{"formula": "ZrGe", "sg": "Fm-3m", "xc": "DFT (r2SCAN)", "density of electronic states g(E) within roughly 0.2 eV on either side of the Fermi level [states/eV per atom]": 0.217, "⟨v_F⟩ [10⁵ m/s]": 5.085, "polarization-averaged intraband plasma energy [eV]": 2.658, "direction-averaged ρλ [10⁻¹⁶ Ω m²]": 38.94}
{"formula": "Co₈Pd", "sg": "I4/mmm, #139", "case": "+3% biaxial strain in the (001) plane", "xc": "HSEsol", "remark": "doubtful: the cells may be in different spin or electronic states, so their differences needn't come from the stated change", "density of electronic states g(E) within roughly 0.2 eV on either side of the Fermi level [states/eV per atom]": 0.256, "spin polarization near the Fermi level [%]": -29.76, "largest local spin magnetic moment μ_spin [Bohr magnetons]": 2.168, "E_strained − E_unstrained [meV/atom]": -7.390, "average in-plane stress (σ_xx + σ_yy)/2 (tensile > 0) [GPa]": -0.162}
{"formula": "MnRh2Al3", "sg": "P4/mmm", "xc": "optB88-vdW", "density of electronic states g(E) within roughly 0.2 eV on either side of the Fermi level [states/eV per atom]": 0.341, "spin polarization near the Fermi level [%]": -3.40, "largest local spin magnetic moment μ_spin [Bohr magnetons]": 2.313}
{"formula": "NiSi2", "sg": "Fm-3m", "case": "+3.6% biaxial strain in the (111) plane", "xc": "r2SCAN+rVV10", "density of electronic states g(E) within roughly 0.2 eV on either side of the Fermi level [states/eV per atom]": 0.300, "⟨v_F⟩ [10⁵ m/s]": 6.542, "polarization-averaged intraband plasma energy [eV]": 5.575, "unscreened plasma energy in the basal plane [eV]": 5.754, "Drude plasma frequency for light polarized along c [eV]": 5.199, "direction-averaged ρλ [10⁻¹⁶ Ω m²]": 12.82, "experimental value": "unstrained NiSi2 (Fm-3m): plasma energy 4.6 eV (Drude fit to optical constants); unstrained NiSi2 (Fm-3m): plasma energy 4.6 eV"}
{"formula": "GaPt₆Mg", "sg": "P4/mmm, #123", "xc": "DFT (LDA)", "density of electronic states g(E) within roughly 0.2 eV on either side of the Fermi level [states/eV per atom]": 0.655}
{"formula": "AlCr₂B", "sg": "P6₃/mmc, #194", "case": "+0.8% uniaxial strain along [11-20]", "xc": "DFT (LDA)", "density of electronic states g(E) within roughly 0.2 eV on either side of the Fermi level [states/eV per atom]": 0.848, "E_strained − E_unstrained [meV/atom]": 0.561, "uniaxial stress (tension positive) [GPa]": 2.130}
{"formula": "Ir₅Nb", "sg": "Cmmm, #65", "xc": "DFT (LDA)", "density of electronic states g(E) within roughly 0.2 eV on either side of the Fermi level [states/eV per atom]": 0.629}
{"formula": "CoIn2", "sg": "P4/mmm", "xc": "hybrid DFT (HSE06)", "density of electronic states g(E) within roughly 0.2 eV on either side of the Fermi level [states/eV per atom]": 0.427, "⟨v_F⟩ [10⁵ m/s]": 7.978, "G_VRH [GPa]": 49.70, "aggregate Young's modulus Y (VRH) [GPa]": 128.4, "second-order elastic constant C11 [GPa]": 184.7, "second-order elastic constant C12 [GPa]": 43.01}
{"formula": "TaSiSb", "sg": "P4/nmm, #129", "xc": "DFT (LDA)", "density of electronic states g(E) within roughly 0.2 eV on either side of the Fermi level [states/eV per atom]": 0.213}
{"formula": "RuTi₂Zr", "sg": "P4mm, #99", "xc": "hybrid DFT (HSE06)", "density of electronic states g(E) within roughly 0.2 eV on either side of the Fermi level [states/eV per atom]": 0.857, "⟨v_F⟩ [10⁵ m/s]": 3.535, "G_VRH [GPa]": 73.32, "aggregate Young's modulus Y (VRH) [GPa]": 188.7, "second-order elastic constant C11 [GPa]": 281.4, "second-order elastic constant C12 [GPa]": 87.09}
{"formula": "Ti2BP", "sg": "P63/mmc", "xc": "DFT (PBEsol)", "density of electronic states g(E) within roughly 0.2 eV on either side of the Fermi level [states/eV per atom]": 0.312, "G_VRH [GPa]": 105.0, "aggregate Young's modulus Y (VRH) [GPa]": 261.0, "second-order elastic constant C11 [GPa]": 253.4, "second-order elastic constant C12 [GPa]": 102.5, "second-order elastic constant C13 [GPa]": 124.2}
{"formula": "MgLu3O", "sg": "Pm-3m", "case": "+2% biaxial strain in the (111) plane", "xc": "hybrid DFT (HSE06)", "density of electronic states g(E) within roughly 0.2 eV on either side of the Fermi level [states/eV per atom]": 0.474, "E_strained − E_unstrained [meV/atom]": 8.157, "average in-plane stress (σ_xx + σ_yy)/2 (tensile > 0) [GPa]": 3.039}
{"formula": "ordered LaTe₀.₅S₀.₅", "sg": "R3m, #160", "case": "on the lattice of Y2TeS", "xc": "WC", "density of electronic states g(E) within roughly 0.2 eV on either side of the Fermi level [states/eV per atom]": 0.193, "⟨v_F⟩ [10⁵ m/s]": 3.617}
{"formula": "Au₄Ta", "sg": "I4/m, #87", "xc": "r2SCAN+rVV10", "density of electronic states g(E) within roughly 0.2 eV on either side of the Fermi level [states/eV per atom]": 0.642}
{"formula": "PtPdH₆", "sg": "R3̄, #148", "xc": "r2SCAN+SOC", "density of electronic states g(E) within roughly 0.2 eV on either side of the Fermi level [states/eV per atom]": 0.127}
{"formula": "Al₃Cu₃NbTa", "sg": "P4mm, #99", "case": "-3% biaxial strain in the (001) plane", "xc": "hybrid DFT (HSE06)", "density of electronic states g(E) within roughly 0.2 eV on either side of the Fermi level [states/eV per atom]": 0.325, "E_strained − E_unstrained [meV/atom]": 21.00, "average in-plane stress (σ_xx + σ_yy)/2 (tensile > 0) [GPa]": -7.991}
{"formula": "Mn₂B₂Si", "sg": "Cmmm, #65", "case": "-2.4% biaxial strain in the (001) plane, other dimensions held", "xc": "hybrid DFT (HSE06)", "density of electronic states g(E) within roughly 0.2 eV on either side of the Fermi level [states/eV per atom]": 0.182, "E_strained − E_unstrained [meV/atom]": 26.22, "average in-plane stress (σ_xx + σ_yy)/2 (tensile > 0) [GPa]": -22.54}
{"formula": "Ga₂Au₂CaSr", "sg": "P3̄m1, #164", "xc": "rev-vdW-DF2", "density of electronic states g(E) within roughly 0.2 eV on either side of the Fermi level [states/eV per atom]": 0.526}
{"formula": "SnSi₂CGe₂", "sg": "I4̄m2, #119", "xc": "hybrid DFT (HSE06)", "remark": "doubtful", "density of electronic states g(E) within roughly 0.2 eV on either side of the Fermi level [states/eV per atom]": 0.138}
{"formula": "Z-phase CrNbN", "xc": "HSE12s", "density of electronic states g(E) within roughly 0.2 eV on either side of the Fermi level [states/eV per atom]": 0.296}
{"formula": "InNiTi", "sg": "P6₃/mmc, #194", "case": "on the lattice of TiPtIn", "xc": "DFT (PBEsol)", "density of electronic states g(E) within roughly 0.2 eV on either side of the Fermi level [states/eV per atom]": 0.837, "largest local spin magnetic moment μ_spin [Bohr magnetons]": 0.000, "polarization-averaged intraband plasma energy [eV]": 4.227, "unscreened plasma energy in the basal plane [eV]": 2.586, "Drude plasma frequency for light polarized along c [eV]": 6.342, "direction-averaged ρλ [10⁻¹⁶ Ω m²]": 10.48}
{"formula": "RuSc₂Mg₃", "sg": "P4/mmm, #123", "xc": "DFT (r2SCAN)", "density of electronic states g(E) within roughly 0.2 eV on either side of the Fermi level [states/eV per atom]": 0.406}
{"formula": "WNi3", "sg": "P63/mmc", "xc": "HISS", "density of electronic states g(E) within roughly 0.2 eV on either side of the Fermi level [states/eV per atom]": 0.462}
{"formula": "LaYGe2", "sg": "Amm2", "xc": "hybrid DFT (HSE06)", "density of electronic states g(E) within roughly 0.2 eV on either side of the Fermi level [states/eV per atom]": 0.513, "⟨v_F⟩ [10⁵ m/s]": 4.474}
{"formula": "AuB", "sg": "P4/nmm, #129", "case": "on the lattice of IrB", "xc": "PBEsol+SOC", "density of electronic states g(E) within roughly 0.2 eV on either side of the Fermi level [states/eV per atom]": 0.325}
{"formula": "PbPdBaSi₂", "sg": "I4mm, #107", "case": "on the lattice of BaPdGeSi2", "xc": "OFR2", "density of electronic states g(E) within roughly 0.2 eV on either side of the Fermi level [states/eV per atom]": 0.330}
{"formula": "Sb₃Se₂", "sg": "R3̄m, #166", "case": "-3.6% biaxial strain in the (0001) plane", "xc": "DFT (LDA)", "density of electronic states g(E) within roughly 0.2 eV on either side of the Fermi level [states/eV per atom]": 0.526, "average in-plane stress (σ_xx + σ_yy)/2 (tensile > 0) [GPa]": -2.660}
{"formula": "AgGaSi5", "sg": "P4/mmm", "xc": "DFT (LDA)", "density of electronic states g(E) within roughly 0.2 eV on either side of the Fermi level [states/eV per atom]": 0.369}
{"formula": "NbFe4", "sg": "I4/mmm", "xc": "DFT (PBEsol)", "density of electronic states g(E) within roughly 0.2 eV on either side of the Fermi level [states/eV per atom]": 0.740, "spin polarization near the Fermi level [%]": 27.31, "G_VRH [GPa]": 73.14, "aggregate Young's modulus Y (VRH) [GPa]": 196.6, "second-order elastic constant C11 [GPa]": 269.7, "second-order elastic constant C12 [GPa]": 164.9}
{"formula": "Cu5Mg", "sg": "R32", "xc": "SOGGA", "density of electronic states g(E) within roughly 0.2 eV on either side of the Fermi level [states/eV per atom]": 0.300}
{"formula": "CoNb₃", "sg": "Pm3̄n, #223", "xc": "DFT (r2SCAN)", "density of electronic states g(E) within roughly 0.2 eV on either side of the Fermi level [states/eV per atom]": 0.727}
{"formula": "Al₃Au₂CuTi₂Hf", "sg": "Amm2, #38", "xc": "optB88-vdW", "density of electronic states g(E) within roughly 0.2 eV on either side of the Fermi level [states/eV per atom]": 0.710}